DFT-r2SCAN predicts that an O atom occupying a N lattice site (site 7 of 7) in Ti$_{3}$Hf$_{4}$N$_{7}$ (#160) (O doping level: 14.3%) has a cell parameter a of 3.123 angstrom, a c-axis lattice parameter of 53.52 angstrom, a doped-site bond distance d$_{avg}$, averaged over the 6 nearest neighbours of 2.265 angstrom and a change in average atomic volume of 0.230 %.
DFT-r2SCAN predicts that RuLa$_{2}$N$_{3}$ (#71) has a cell parameter a of 3.681 angstrom, a unit cell dimension b of 3.796 angstrom and a c-axis lattice parameter of 13.24 angstrom.
DFT-r2SCAN predicts that Ru substituting for Rh in K2NaRhF6 (Fm-3m) (1 in 4) has a cell parameter a of 8.340 angstrom, a doped-site bond distance d$_{avg}$, averaged over the 6 nearest neighbours of 1.991 angstrom and a change in average atomic volume of 0.306 %.
DFT-r2SCAN gives a Mo atom occupying a Nb lattice site in Au$_{2}$Nb (#191) (sublattice concentration 1/9) a cell parameter a of 4.657 angstrom, a c-axis lattice parameter of 2.740 angstrom, a doped-site bond distance d$_{avg}$, averaged over the 14 nearest neighbours of 2.967 angstrom and a change in average atomic volume of -0.292 %.
DFT-r2SCAN predicts that Ti substituting for Mo in Mo (Im-3m) (1 in 32) has a cell parameter a of 3.150 angstrom, a doped-site bond distance d$_{avg}$, averaged over the 8 nearest neighbours of 2.744 angstrom and a change in average atomic volume of -0.066 %.
DFT-r2SCAN predicts that In substituting for Ni in Sr3NiIrO6 (R-3c) (1 in 4) has a cell parameter a of 9.574 angstrom, a c-axis lattice parameter of 11.30 angstrom, a doped-site bond distance d$_{avg}$, averaged over the 6 nearest neighbours of 2.211 angstrom and a change in average atomic volume of 1.356 %.
DFT-PBEsol predicts that Si substituting for Ge (site 3 of 3) in UFe6Ge6 (P6/mmm) (16.7% Si) has a cell parameter a of 4.983 angstrom, a c-axis lattice parameter of 7.985 angstrom, a doped-site bond distance d$_{avg}$, averaged over the 8 nearest neighbours of 2.590 angstrom and a change in average atomic volume of -1.299 %.
DFT-HSE06 gives TaZrScO$_{6}$ (#102) a cell parameter a of 4.792 angstrom, a c-axis lattice parameter of 9.501 angstrom, a density of 6.290 g/cm³, a ⟨d$_{NN}$⟩ of 2.011 angstrom and a closest atom–atom distance of 1.981 angstrom.
DFT-r2SCAN predicts that a Pb atom occupying a Cu lattice site in CdCu$_{2}$GeS$_{3}$Te (#8) (sublattice concentration 1/8) has a cell parameter a of 8.125 angstrom, a unit cell dimension b of 8.022 angstrom, a c-axis lattice parameter of 6.813 angstrom, a doped-site bond distance d$_{avg}$, averaged over the 4 nearest neighbours of 2.868 angstrom and a change in average atomic volume of 4.541 %.
DFT-r2SCAN predicts that a Ba atom occupying a Sr lattice site in Pd$_{3}$MgSr$_{2}$Ge$_{4}$ (#21) (sublattice concentration 1/6) has a cell parameter a of 6.243 angstrom, a unit cell dimension b of 6.244 angstrom, a c-axis lattice parameter of 10.61 angstrom, a doped-site bond distance d$_{avg}$, averaged over the 16 nearest neighbours of 3.437 angstrom and a change in average atomic volume of 1.114 %.
DFT-r2SCAN gives an Au atom occupying a Zn lattice site in RhZnCuO$_{4}$ (#74) (sublattice concentration 1/4) a cell parameter a of 5.695 angstrom, a unit cell dimension b of 6.033 angstrom, a c-axis lattice parameter of 9.034 angstrom, a doped-site bond distance d$_{avg}$, averaged over the 4 nearest neighbours of 2.162 angstrom and a change in average atomic volume of 2.433 %.
DFT-r2SCAN gives Ca5Ge3H (Fmmm) a cell parameter a of 10.92 angstrom, a unit cell dimension b of 10.92 angstrom and a c-axis lattice parameter of 14.43 angstrom.
DFT-r2SCAN gives Zr$_{7}$C$_{2}$N$_{5}$ (#2) a cell parameter a of 3.267 angstrom, a unit cell dimension b of 5.665 angstrom and a c-axis lattice parameter of 9.809 angstrom.
DFT-r2SCAN predicts that Ag2HPO4 (P3112) has a cell parameter a of 6.321 angstrom and a c-axis lattice parameter of 8.621 angstrom. When it is measured, a = 6.19, c = 9.015 Å (diffraction).
DFT-r2SCAN predicts that Ga substituting for Zn in BaMgZn2Al2 (P-3m1) (1 in 8) has a cell parameter a of 4.469 angstrom, a c-axis lattice parameter of 7.934 angstrom, a doped-site bond distance d$_{avg}$, averaged over the 3 nearest neighbours of 2.605 angstrom and a change in average atomic volume of 0.110 %.
DFT-r2SCAN predicts that a Cu atom occupying a Pt lattice site in AgPtZr$_{4}$ (#123) (sublattice concentration 1/4) has a cell parameter a of 3.305 angstrom, a c-axis lattice parameter of 11.31 angstrom, a doped-site bond distance d$_{avg}$, averaged over the 8 nearest neighbours of 2.871 angstrom and a change in average atomic volume of -0.423 %.
DFT-r2SCAN predicts that Sn2Ge9Si5 (Cm) has a cell parameter a of 6.986 angstrom, a unit cell dimension b of 4.034 angstrom and a c-axis lattice parameter of 26.56 angstrom.
DFT-r2SCAN predicts that Ge$_{13}$Si (#146) has a cell parameter a of 10.57 angstrom and a c-axis lattice parameter of 9.792 angstrom.
DFT-r2SCAN predicts that AgAu$_{3}$La$_{2}$Si$_{4}$ (#115) has a cell parameter a of 4.391 angstrom and a c-axis lattice parameter of 10.27 angstrom.
DFT-r2SCAN gives an Al atom occupying a Si lattice site in Ni$_{2}$TiSi$_{2}$ (#139) (Al doping level: 10%) a cell parameter a of 3.591 angstrom, a c-axis lattice parameter of 9.961 angstrom, a doped-site bond distance d$_{avg}$, averaged over the 5 nearest neighbours of 2.309 angstrom and a change in average atomic volume of 0.890 %.
DFT-r2SCAN gives Pb substituting for Ga (site 2 of 2) in hexagonal Ga2S3 (P61) (1 in 12) a cell parameter a of 6.558 angstrom, a c-axis lattice parameter of 18.35 angstrom, a doped-site bond distance d$_{avg}$, averaged over the 4 nearest neighbours of 2.693 angstrom and a change in average atomic volume of 4.465 %.
DFT-r2SCAN predicts that CuPt$_{2}$ (#2) has a cell parameter a of 5.411 angstrom, a unit cell dimension b of 5.411 angstrom and a c-axis lattice parameter of 6.688 angstrom.
DFT-PBEsol gives monoclinic Pb₄SSeTe₂ (No. 8) a cell parameter a of 14.62 angstrom, a unit cell dimension b of 4.398 angstrom, a c-axis lattice parameter of 7.583 angstrom, a density of 8.258 g/cm³, a ⟨d$_{NN}$⟩ of 3.050 angstrom and a cell angle beta (conventional cell) of 99.77 deg.
DFT-HSE06 gives CdNa$_{2}$SiSe$_{4}$ (#82) a cell parameter a of 6.594 angstrom and a c-axis lattice parameter of 10.38 angstrom.
DFT-r2SCAN gives Pt substituting for Na in RbNaS (P4/nmm) (1 in 8) a cell parameter a of 4.704 angstrom, a c-axis lattice parameter of 7.702 angstrom, a doped-site bond distance d$_{avg}$, averaged over the 4 nearest neighbours of 2.630 angstrom and a change in average atomic volume of 2.420 %.
DFT-r2SCAN predicts that Pb$_{3}$SeTe$_{2}$ (#59) has a cell parameter a of 4.525 angstrom, a unit cell dimension b of 6.450 angstrom, a c-axis lattice parameter of 13.60 angstrom, a density of 7.996 g/cm³, a ⟨d$_{NN}$⟩ of 3.161 angstrom and a closest atom–atom distance of 3.094 angstrom.
DFT-r2SCAN predicts that spinel GeCu$_{2}$O$_{4}$ (remark: not the ground state) has a cell parameter a of 5.563 angstrom and a c-axis lattice parameter of 9.749 angstrom. In the lab, it shows a = 5.594, c = 9.362 Å (50 K, neutron powder diffraction).
DFT-r2SCAN predicts that WC-type molybdenum mononitride (#187) has a cell parameter a of 2.865 angstrom, a c-axis lattice parameter of 2.846 angstrom, a density of 9.025 g/cm³, a ⟨d$_{NN}$⟩ of 2.182 angstrom and an avg. distance from Mo to its 6 NNs of 2.182 angstrom. Measurements on it find a = 2.86, c = 2.804 Å (WC type). Measurements on MoN (hexagonal) find a density of 9.2 g/cm³ (298 K).
DFT-r2SCAN gives an Ag atom occupying a Cu lattice site in MnCuNaSe$_{2}$ (#8) (sublattice concentration 1/6) a cell parameter a of 7.140 angstrom, a unit cell dimension b of 4.129 angstrom, a c-axis lattice parameter of 7.159 angstrom, a doped-site bond distance d$_{avg}$, averaged over the 7 nearest neighbours of 2.836 angstrom and a change in average atomic volume of 1.635 %.
DFT-r2SCAN predicts that a Cr atom occupying a Fe lattice site in D019 SnFe$_{3}$ (sublattice concentration 1/18) has a cell parameter a of 5.488 angstrom, a c-axis lattice parameter of 4.344 angstrom, a doped-site bond distance d$_{avg}$, averaged over the 12 nearest neighbours of 2.701 angstrom and a change in average atomic volume of 0.027 %.
DFT-r2SCAN predicts that a Co atom occupying a Pd lattice site in InPdTi$_{6}$ (#200) (sublattice concentration 1/4) has a cell parameter a of 5.117 angstrom, a doped-site bond distance d$_{avg}$, averaged over the 12 nearest neighbours of 2.782 angstrom and a change in average atomic volume of -0.981 %.
DFT-r2SCAN gives CoTiGe (#157) (remark: doubtful: the run may have ended in a false, metastable or unconverged electronic or spin state) a cell parameter a of 6.203 angstrom and a c-axis lattice parameter of 3.664 angstrom.